Simulation summary

PET-OMAD-S+D3(BJ) (machine-learned potential) predicts that AgCuCdGeS4 (space group I-4, no. 82) has a compression modulus of 78 GPa. PBEsol predicts that Sr2P2O2S3 (space group C2/m, no. 12) has a harmonic mean of the directional hole effective masses of 0.325 m₀. r2SCAN gives TaNb3As4O4 (space group Cm, no. 8) (remark: without LO-TO splitting) an ω_max(Γ) of 775 cm⁻¹. PET-MAD-S 1.6 (machine-learned potential) gives In3GaAlN5 (space group R3m, no. 160) a lowest zone-center optical phonon frequency (negative if imaginary) of 59.75 cm⁻¹. PBEsol predicts that MgHg5Se4Te2 (space group P3m1, no. 156) (+2% equibiaxial strain in (0001), other strain components zero) has a lowest zone-center optical phonon frequency (negative if imaginary) of 15.71 cm⁻¹. MACE-MPA-0 (machine-learned potential) predicts that Mg2CaBN3 (space group P63/mmc, no. 194) ((0001) biaxial strain, ε = -0.5%) has a ΔE vs. the undeformed cell of 0.450 meV atom⁻¹ and a mean in-plane normal stress in the tension-positive convention of -1.010 GPa. HSE06 predicts that Nb3Mo (space group P4/mmm, no. 123) has a formation enthalpy of -0.04 eV per atom. MACE-MPA-0 (machine-learned potential) predicts that Pr2Sn2O5S2 (space group I4/mmm, no. 139) has a compression modulus of 115 GPa. PBEsol gives NbWMo4 (space group Cmm2, no. 35) a Debye temperature derived from elastic moduli of 423.9 K. PBEsol gives Na2CaGeCl6 (space group R3, no. 146) a static ε_r of 11.8. In the lab, unstrained SiC (3C, F-43m) shows an electronic permittivity of 6.52 (300 K). In the lab, unstrained SiC (6-layer polytype, P63mc) shows a size of the birefringence of 0.043 (at 589 nm, Thibault's sodium-light value). In the lab, unstrained SiC (α, P63mc) shows a refractive index of 2.68. PBEsol predicts that 33R-SiC (space group R3m) (+1.5% biaxial strain in the (0001) plane) has a lowest zone-center optical phonon frequency (negative if imaginary) of 82.06 cm⁻¹, a mean high-frequency relative permittivity of 7.256, a polarization-averaged long-wavelength refractive index of 2.694 and a birefringence (n_e − n_o) of 0.024. HSEsol gives Ba2OsInO6 (space group Fm-3m, no. 225) (remark: not the ground state) a mean atomic volume of 13.5 Å3/atom. r²SCAN+rVV10 gives Sn3O4 (space group P21/c, no. 14) (uniaxial [001] strain of +1%) a lowest zone-center optical phonon frequency (negative if imaginary) of 77.83 cm⁻¹. HSE06 gives KAu2P2 (space group I4/mmm, no. 139) a mean atomic volume of 19.8 Å3/atom. Experimentally, MnAlGe (P4/nmm) at ambient pressure has an ordered moment of 1.4 μB (powder, for Mn, neutron diffraction). HSEsol predicts that Cu2Sb-type MnAlGe (at p = 20 GPa) has a mean density of states in a window of roughly ±0.2 eV centred on E_F of 0.203 states/eV per atom, a spin polarization ratio near the Fermi energy of 50.99 % and a maximum local spin moment of 2.608 μ_B. rigid-ion Morse (force field) gives SnSi3O8 (space group P2/m, no. 10) a mean atomic volume of 9.2 Å3/atom. PBEsol gives HfPdNi2Ge2 (space group P4mm, no. 99) a resistivity ρ at 300 K of 75.3 uOhm cm. PBEsol gives HfNi3 (space group Pm-3m, no. 221) (cell parameters taken from HfIr3) (remark: without LO-TO splitting) an ω_max(Γ) of 145 cm⁻¹. HISS+SOC predicts that BaCa2Mg (space group P4/mmm, no. 123) has a mean density of states in a window of roughly ±0.2 eV centred on E_F of 1.000 states/eV per atom and a ⟨v_F⟩ of 3.401 10⁵ m/s. PBEsol gives Hf2PtNiGe2 (space group P-4m2, no. 115) (remark: doubtful: the gap is so narrow that the bands may be inverted) a harmonic mean of the directional hole effective masses of 0.433 m₀. PBEsol+D3(BJ) gives Sn3Ge4C (space group P3m1) a mean density of states in a window of roughly ±0.2 eV centred on E_F of 0.116 states/eV per atom. rSCAN gives LiScTe2 (space group P-3m1) a mean atomic volume of 26.0 Å3/atom. r2SCAN gives InAl3NAs3 (space group P3m1, no. 156) a ρ_calc of 4.321 g cm⁻³, an average distance from each atom to its closest neighbor of 2.333 Å, a lattice parameter a of 3.865 Å, a c-axis lattice parameter of 12.90 Å and an average N-site bond length (4 nearest neighbors) of 2.248 Å. BEEF-vdW predicts that YAuSi (space group P63mc) has a lowest zone-center optical phonon frequency (negative if imaginary) of 62.81 cm⁻¹.